Task: estimate the HSE06 hybrid DFT result for Ti2TaB6 (space group P6/mmm).
Answer: density of states within about 0.2 eV of the Fermi energy 0.185 states/eV per atom

Task: estimate the r²SCAN+D3(BJ) result for TiAu2 (space group I4/mmm, tetragonal).
Answer: calculated VBM–CBM gap 0.0 eV

Task: estimate the r2SCAN meta-GGA result for BaMgNF (space group P4/nmm).
Answer: mass per unit volume 4.779 g/cm^3, mean NN distance 2.372 Å, unit-cell edge length a 3.880 Å, cell parameter along the c axis 8.987 Å and average of the 4 shortest interatomic distances from the N site 2.160 Å

Task: estimate the GGA-PBEsol result for ordered RuAl0.75In2.25 (space group P1, triclinic) (ε_biax = +1.2% in the (001) plane).
Answer: volume 21 Å^3/atom

Q: What does GGA-PBEsol give for PbC2N2S2 (space group C2/c, monoclinic)?
A: The εs is 22.

Task: estimate the LAK result for CuAl4Si (space group I41/amd) (remark: doubtful: it includes the strain energy of another functional's geometry).
Answer: E_form 0.0 eV per atom

Q: What does r²SCAN+rVV10+SOC give for Ta2Nb2As5P3 (space group P1, triclinic) (remark: doubtful: it includes the strain energy of another functional's geometry)?
A: The alloy formation enthalpy from the Cm parent compounds TaNbAs4 and TaNbP4 is 20.31 meV per atom.

Task: estimate the r²SCAN+SOC result for CuPt4 (space group I4/m, tetragonal) (ε_biax = +0.8% in the (001) plane).
Answer: density of states within about 0.2 eV of the Fermi energy 1.055 states/eV per atom, ΔE vs. the undeformed cell 1.017 meV per atom and average in-plane stress (tensile positive) 1.483 GPa

Task: estimate the DFT-LDA result for CoPd5 (space group P-62m).
Answer: magnetic moment 0.6 μ_B/atom

Task: estimate the GGA-PBEsol result for Nb2RuAl3 (space group P63/mmc).
Answer: lowest q = 0 optical phonon frequency ν_opt (minus sign if imaginary) 95.63 cm-1, 300 K lattice-scattering resistivity in the basal plane 47.31 μΩ·cm, phonon-limited resistivity along the c axis at 300 K 33.65 μΩ·cm, electron-phonon mass enhancement parameter λ 0.402 and average distance an electron travels between collisions at 300 K 3.997 nm

Task: estimate the B1WC result for SrMgZn2F8 (space group Cmmm, orthorhombic) (ε_biax = +0.8% in the (001) plane).
Answer: calculated minimum direct band gap 6.787 eV

Q: What does MS1 give for InAl4N3As2 (space group I-4m2, tetragonal)?
A: The density of states within about 0.2 eV of the Fermi energy is 0.077 states/eV per atom.

Task: estimate the HSE12s result for TaWRu4 (space group Cmmm, orthorhombic).
Answer: density of states within about 0.2 eV of the Fermi energy 0.384 states/eV per atom

Q: What does B3PW91 give for orthorhombic antimony triselenide (space group Pnma, orthorhombic) (+1% uniaxial strain parallel to [001])?
A: The calculated VBM–CBM gap is 2.0 eV.
Measurements on unstrained Sb2Se3 (orthorhombic, (Sb2Se3)n ribbons along c, Pnma) find a band gap of 1.29 eV (single crystal, 300 K, optical absorption).

Q: What does MACE-MPA-0 (machine-learned potential) give for Au2AgSn (space group P4/mmm)?
A: The volume is 20 Å^3/atom.

Task: estimate the HSE06 hybrid DFT result for InGa2P3 (space group I-4m2, tetragonal) (2 GPa).
Answer: volume 22 Å^3/atom

Q: What does PBEsol+SOC give for MoCr7 (space group I4/mmm, tetragonal)?
A: The density of states within about 0.2 eV of the Fermi energy is 0.748 states/eV per atom.

Q: What does r2SCAN meta-GGA give for geikielite (magnesium metatitanate) (space group R-3, rhombohedral) (+3% biaxial strain parallel to (11-20), zero out-of-plane strain) (remark: without LO-TO splitting)?
A: The highest Γ-point phonon frequency is 686 cm-1.
As measured, unstrained MgTiO3 (R-3) has a highest zone-centre phonon of 714 cm⁻¹ (powder, 293 K, Raman spectroscopy).

Task: estimate the mBEEF result for ordered Mg0.75Zn0.25O (space group P3m1, trigonal) (ε_biax = +0.75% in the (0001) plane).
Answer: calculated minimum direct band gap 2.908 eV

Task: estimate the HSE06 hybrid DFT result for Li3Zn (space group P-6m2, hexagonal).
Answer: density of states within about 0.2 eV of the Fermi energy 0.317 states/eV per atom and Fermi-surface average of vF 9.285 10⁵ m/s

Task: estimate the PET-OMat-S (machine-learned potential) result for KLi2P (space group R3m, rhombohedral).
Answer: volume 24 Å^3/atom

Q: What does r2SCAN meta-GGA give for AlB3N3As (space group Cm, monoclinic)?
A: The calculated VBM–CBM gap is 0.0 eV.

Task: estimate the r2SCAN meta-GGA result for Li4RaSb2 (space group R-3m, rhombohedral) (ε_biax = +1% in the (0001) plane) (remark: without LO-TO splitting).
Answer: highest Γ-point phonon frequency 344 cm-1

Task: estimate the GGA-PBEsol result for TaNbAsP (space group Imm2, orthorhombic).
Answer: E_form -0.9 eV per atom